Computed values

orthorhombic Y₂Rh₂In (No. 71) / DFT-PBEsol / electrical resistivity at 300 K: 34.1 μΩ·cm
Ga2Te5 (I4/m), +2.4% biaxial strain in the (001) plane, other dimensions held / DFT (r2SCAN) / E(ε) − E(0): 3.553 meV atom⁻¹ / average in-plane stress (σxx + σyy)/2 (tensile > 0): 0.738 GPa
monoclinic Sr₂PbSnO₆ (No. 14), 12 GPa / DFT-PBEsol (remark: without LO-TO splitting) / highest-frequency Γ mode without LO–TO splitting: 725 1/cm
orthorhombic CoNiB₂ (No. 38), 12 GPa / HSE12s / density of states within about 0.2 eV of the Fermi energy: 0.292 states/eV per atom / avg. Fermi velocity vF: 5.676 10⁵ m/s
tetragonal CsCdCl₂Br (No. 123) / DFT-PBEsol / average volume per atom: 29.7 Å³ per atom
monoclinic ZrTiWSi₆ (No. 3) / hybrid DFT (HSE06) (remark: doubtful: it includes the strain energy of another functional's geometry) / formation energy: -0.48 eV/atom
tetragonal ordered GaP₀.₂As₀.₈ (No. 119) / DFT (r2SCAN) (remark: without LO-TO splitting) / highest-frequency Γ mode without LO–TO splitting: 357 1/cm
CaV2O6 (C2/m) / DFT-PBEsol / lattice constant b: 3.613 Å / c lattice constant: 7.165 Å / calculated density: 2.931 g/cc / ⟨dNN⟩: 1.772 Å / interaxial angle β in the conventional cell: 101.1 ° / mean nearest-neighbour (NN) distance of vanadium for a coordination number of 5: 1.815 Å; vs measured: a = 10.063, b = 3.674, c = 7.04 Å (powder, synchrotron X-ray diffraction, on the paper's own axes)
tetragonal LaAuGa₆ (No. 123) / DFT (r2SCAN) / calculated density: 7.956 g/cc / ⟨dNN⟩: 2.655 Å / unit-cell parameter a: 4.516 Å / c lattice constant: 7.720 Å / mean distance d_avg of the 8 nearest atoms from the Au site: 2.639 Å
monoclinic KNO₂ (No. 5) / DFT (r2SCAN) (remark: doubtful) / electron effective mass m*: 3.49 mₑ
tetragonal TiAl (No. 123), using the MnAl cell parameters / DFT-PBEsol / ⟨dNN⟩: 2.524 Å / mean distance d_avg of the 14 nearest atoms from the Ti site: 2.691 Å
tetragonal Sr₂CaO₂ClBr (No. 107) / DFT-PBEsol / lowest zone-center optical phonon frequency (negative if imaginary): 50.23 1/cm / average electronic part of the relative permittivity: 3.705 / mean long-wavelength refractive index: 1.925 / birefringence Δn (ne − no): 0.015
tetragonal Hf₂RhNiCu₂Al₂ (No. 115) / hybrid DFT (HSE06) / computed Eg: 0.00 eV
tetragonal Si₅C₃ (No. 121) / Hartree-Fock / computed Eg: 6.82 eV
hexagonal BiCuO₂ (No. 194) / DFT (r2SCAN) / average volume per atom: 17.3 Å³ per atom
MoNi5 (P-62m) / EAM (force field) / average volume per atom: 11.6 Å³ per atom
tetragonal TiPtAuLi (No. 119), using the TiPtAuCu cell parameters / WC (remark: doubtful: the average over energy may be far from the value at the Fermi level itself, and can even change the other way) / density of states within about 0.2 eV of the Fermi energy: 0.500 states/eV per atom
hexagonal Sc₂N (No. 186) / DFT (r2SCAN) / phonon-induced electrical resistivity parallel to the basal plane at room temperature: 35.34 μΩ·cm / 300 K lattice-scattering resistivity along c: 56.79 μΩ·cm / total EPC strength λ: 0.318 / electronic mean free path at room temperature: 4.317 nm
rhombohedral ordered Cd₀.₂₅Hg₀.₇₅S₀.₇₅Se₀.₂₅ (No. 160) / Stillinger-Weber (force field) / lowest zone-center optical phonon frequency (negative if imaginary): 38.04 1/cm
trigonal LaYCN₂O₂ (No. 156), 10 GPa / G0W0+BSE (remark: doubtful) / binding energy of the lowest Q = 0 exciton: 0.758 eV / refractive index at 589 nm including excitonic effects: 2.124
AlSiS (R-3m), +1.5% biaxial strain in the (0001) plane / r2SCAN+D3(BJ) / unit-cell parameter a: 3.744 Å / c lattice constant: 32.11 Å / calculated density: 2.227 g/cc / ⟨dNN⟩: 2.339 Å / min. Al–1NN distance: 2.351 Å / longest Al–neighbour distance in the first coordination sphere: 2.419 Å
hexagonal HfN (No. 194) / DFT (r2SCAN) (remark: without LO-TO splitting) / highest-frequency Γ mode without LO–TO splitting: 655 1/cm
orthorhombic NaAuS (No. 63) / PET-OMat-S (machine-learned potential) / formation energy: -0.69 eV/atom
hexagonal Ti₅C₂N₃ (No. 187) / DFT-PBEsol / formation energy: -1.02 eV/atom